DFT results

We ran hybrid DFT (HSE06) on Sr4Ru2CoNiSi4 (Aem2) and found that its calculated VBM–CBM gap is 0.00 eV.

When Cs4MgCdSn2 (Cm) is calculated with PET-OMAD-S (machine-learned potential), the formation enthalpy is -0.20 eV/atom.

When PbSnO3 (lead metastannate) (P4/mbm) is calculated with MACE-MPA-0 (machine-learned potential), the mean atomic volume is 14.0 Å³/atom. In the lab, PbSnO3 (Fd-3m) shows a volume of 15.39 Å³/atom (diffraction).

When Ca2Fe2Cu (Immm) is calculated with DFT (PBEsol) (remark: not the ground state), the net magnetic moment μ is 0.85 μB/atom.

When MAX-phase Ta2GaC (biaxial ε_∥ = -1%, (0001) plane) is calculated with PET-MAD-S 1.6 (machine-learned potential), the total energy per atom referenced to zero strain is 2.454 meV atom⁻¹ and the direction-averaged in-plane stress σ_ip (positive for tension) is -2.857 GPa.

We ran DFT (PBEsol) on ScB4Sb5 (I-4) and found that its formation enthalpy is 0.45 eV/atom.

When TlCoCl3 (P63/mmc) (spins parallel) is calculated with WC, the net magnetic moment μ is 0.60 μB/atom.

We ran DFT (PBEsol) on Pd5Au2Cu (I4/mmm) and found that its N(E) within ~0.2 eV of E_F is 1.042 states/eV per atom.